| Crystal | Space group | Case | measured | Theory | Calculated E_gap [eV] |
|---|---|---|---|---|---|
| La2SnBr2 | R-3m | on the lattice of La2SnI2 | - | HSE06+D3 | 0.72 |
| Mg4Pd3In | P4/mmm | +2.4% uniaxial strain along [001] | - | optB88-vdW | 0.00 |
| FeCo | Pnma | - | FeCo (phase not stated): band gap 0 eV (metallic, no gap) | optB88-vdW | 0.00 |
| TaIrCo4 | F-43m | +0.75% biaxial strain in the (001) plane | - | PBEsol+DMFT | 0.00 |
| FeCo2Ni9 | P4/mmm | at 4 GPa | - | optPBE-vdW | 0.00 |
| Ti2Co3Cu2 | R3m | - | - | N12 | 0.00 |
| RbPbBi | P63mc | +3% biaxial strain in the (11-20) plane, other dimensions held | - | evGW0@r2SCAN | 0.33 |
| Li4CuBr5 | R3m | -1% uniaxial strain along [11-20] | - | AM05 | 2.02 |
| Zr3S4Te2 | P3m1 | at 6 GPa | - | HSE06+D3(BJ) | 0.00 |
| ZrSeS | P-4m2 | +1% uniaxial strain along [100], other dimensions held | unstrained ZrSeS (alloy, P-3m1): band gap 1.32 eV (optical absorption) | HSE06 | 0.76 |
| La4Co4AlGa | C2 | - | - | HSEsol | 0.00 |
| CuInSn6 | R-3 | -2.4% uniaxial strain along [1-100] | - | PBEsol | 0.00 |
| Hf8Ru3Pd | P4/mmm | - | - | PBEsol+DMFT | 0.00 |
| Y2HfCu6 | P6/mmm | - | - | r2SCAN | 0.00 |
| SrAg3Al2 | P6/mmm | -3% uniaxial strain along [0001] | - | r2SCAN | 0.00 |
| BaCu2TiS4 | I222 | - | - | HSE06 | 1.73 |